{"formula": "Ba2GdInSe5", "sg": "Cmc21", "xc": "HSEsol", "spin moment of Gd [μB]": 7.00}
{"formula": "monoclinic In1 Rb1 S2", "sg": "C2/c", "xc": "LAK", "volume [Å³ per atom]": 30.5, "observed": "volume 29.33 Å³/atom (diffraction)"}
{"formula": "wurtzite MgTe", "sg": "P63mc", "case": "on the r2SCAN+rVV10 structure", "xc": "r²SCAN0", "theoretical least direct gap [eV]": 4.42, "observed": "band gap 3.49 eV (β, wurtzite, direct)"}
{"formula": "hexagonal K2Si4O9 (potassium tetrasilicate)", "sg": "P63/m", "xc": "MS2", "theoretical least direct gap [eV]": 5.61}
{"formula": "ZnSe (zinc(II) selenide)", "xc": "OFR2", "isotropic shear modulus [GPa]": 29.0, "isotropic Young's modulus [GPa]": 75.9, "isotropic Poisson's ratio": 0.308, "elastic constant C11 [GPa]": 89.9, "elastic constant C12 [GPa]": 53.9, "elastic constant C13 [GPa]": 53.9, "observed": "shear modulus 28.5 GPa (polycrystal), Young's modulus 70.3 GPa (polycrystal, CVD material), Poisson's ratio 0.28 (polycrystal, CVD), C11 80.96 GPa (single crystal), C12 49.8 GPa (cubic)"}
{"formula": "B19 TiPd", "xc": "vdW-DF2", "net moment [μB per atom]": 0.00}
{"formula": "Fe2P-type Pt2Ge", "xc": "OFR2", "energy of formation [eV per atom]": -0.34}
{"formula": "orthorhombic YTe3 (yttrium tritelluride)", "sg": "Cmcm", "xc": "LDA", "volume [Å³ per atom]": 28.3}
{"formula": "tetragonal UB4 (uranium tetraboride)", "sg": "P4/mbm", "xc": "vdW-DF2", "lattice constant a [Å]": 7.157, "lattice constant c [Å]": 4.062, "observed": "a = 7.075, c = 3.979 Å (UB4 type, X-ray diffraction)"}
{"formula": "hashemite (barium chromate(VI))", "xc": "revPBE+D3", "lattice constant a [Å]": 9.085, "lattice constant b [Å]": 5.650, "lattice constant c [Å]": 7.385, "observed": "a = 9.103, b = 5.526, c = 7.337 Å (diffraction, on the paper's own axes)"}
{"formula": "spinel zinc manganese oxide", "xc": "PBE0", "theoretical least direct gap [eV]": 3.95, "observed": "band gap 1.7 eV (spinel, p-type)"}
{"formula": "alpha-lithium iridate", "sg": "C2/m", "xc": "RPBE, Reuss's bound, as under hydrostatic pressure", "bulk modulus [GPa]": 106, "observed": "bulk modulus 106 GPa (single crystal, synchrotron single-crystal XRD to 3.8 GPa)"}
{"formula": "hexagonal ZrCl3 (zirconium(III) chloride)", "sg": "P63/mcm", "xc": "rev-vdW-DF2", "spin moment of Zr [μB]": 0.00}
{"formula": "Fe3Si", "sg": "Fm-3m", "xc": "GGA-PBEsol", "elastic constant C33 [GPa]": 303, "elastic constant C44 [GPa]": 162, "elastic constant C66 [GPa]": 162, "observed": "C44 135 GPa (single crystal, 293 K, ultrasonic)"}
{"formula": "orthorhombic TiOBr (titanium(III) oxybromide)", "sg": "Pmmn", "xc": "r²SCAN+D4", "energy of formation [eV per atom]": -2.42}
{"formula": "lawrencite (iron(II) chloride)", "sg": "R-3m", "xc": "r²SCAN0", "theoretical band gap [eV]": 4.93}
{"formula": "orthorhombic Mg1 O5 Te2", "sg": "Pbcn", "xc": "r²SCANh", "lattice constant a [Å]": 7.272, "lattice constant b [Å]": 10.673, "lattice constant c [Å]": 5.972, "observed": "a = 7.239, b = 10.658, c = 5.988 Å (295 K, diffraction, on the paper's own axes)"}
{"formula": "α-dicobalt silicide", "xc": "rev-vdW-DF2", "lattice constant a [Å]": 4.856, "lattice constant b [Å]": 3.694, "lattice constant c [Å]": 7.015, "observed": "a = 4.906, b = 3.729, c = 7.09 Å (powder, Guinier X-ray diffraction, on the paper's own axes)"}
{"formula": "δ-vanadium mononitride", "xc": "revTPSS", "theoretical band gap [eV]": 0.00, "observed": "band gap 0 eV (NaCl type, a metal, no gap)"}
{"formula": "cubic Al1 Zr3", "sg": "Pm-3m", "xc": "r²SCAN0", "spin moment of Zr [μB]": 0.00}
{"formula": "orthorhombic NaNO2 (sodium nitrite)", "sg": "Imm2", "xc": "vdW-DF2", "isotropic shear modulus [GPa]": 12.6, "isotropic Young's modulus [GPa]": 33.2, "isotropic Poisson's ratio": 0.313, "elastic constant C11 [GPa]": 36.5, "elastic constant C12 [GPa]": 22.7, "elastic constant C13 [GPa]": 12.7}
{"formula": "orpiment (diarsenic trisulfide)", "xc": "r²SCAN+D3", "volume [Å³ per atom]": 23.6, "observed": "volume 23.14 Å³/atom (diffraction)"}
{"formula": "LiF (lithium fluoride)", "xc": "RPBE", "elastic constant C33 [GPa]": 87.5, "elastic constant C44 [GPa]": 56.4, "elastic constant C66 [GPa]": 56.4, "observed": "C44 63 GPa (rock-salt, single crystal, 293 K)"}
{"formula": "zircon-type holmium vanadate", "xc": "r²SCAN+rVV10", "isotropic shear modulus [GPa]": 56.5, "isotropic Young's modulus [GPa]": 151, "isotropic Poisson's ratio": 0.336, "elastic constant C11 [GPa]": 282, "elastic constant C12 [GPa]": 56.0, "elastic constant C13 [GPa]": 94.3, "observed": "C11 246.4 GPa"}
{"formula": "rock-salt MnO", "sg": "Fm-3m", "xc": "MS2", "remark": "in its own antiferromagnetic order", "net moment [μB per atom]": 0.00}
{"formula": "hcp terbium metal", "sg": "P63/mmc", "xc": "rVV10", "lattice constant a [Å]": 3.624, "lattice constant c [Å]": 5.686, "observed": "a = 3.605, c = 5.697 Å (α, hcp, 298 K)"}
{"formula": "rhombohedral Cr1 O6 Sc3", "sg": "R-3", "xc": "optB88-vdW", "net moment [μB per atom]": 0.30}
{"formula": "orthorhombic Cs2 Hg3 S4", "sg": "Ibam", "case": "on the r2SCAN+rVV10 structure", "xc": "G0W0 from r²SCAN", "theoretical band gap [eV]": 3.34, "observed": "band gap 2.81 eV (direct)"}
{"formula": "ZnAs2", "sg": "P21/c", "xc": "optB86b-vdW", "lattice constant a [Å]": 9.299, "lattice constant b [Å]": 7.710, "lattice constant c [Å]": 8.061, "cell angle β [degrees]": 102.54, "observed": "a = 9.287, b = 7.691, c = 8.01 Å (X-ray diffraction, on the paper's own axes)"}
{"formula": "half-Heusler TiCoSb", "sg": "F-43m", "xc": "vdW-DF-cx", "spin moment of Ti [μB]": 0.00, "spin moment of Co [μB]": 0.00}
{"formula": "orthorhombic SrB4O7 (strontium tetraborate)", "sg": "Pmn21", "xc": "r²SCAN+rVV10", "energy of formation [eV per atom]": -2.88, "observed": "formation enthalpy -3332.6 kJ/mol (orthorhombic, 298 K)"}
{"formula": "cubic Ru2 Si1 V1", "sg": "Fm-3m", "xc": "PBE+D3", "remark": "in its own antiferromagnetic order", "net moment [μB per atom]": 0.00}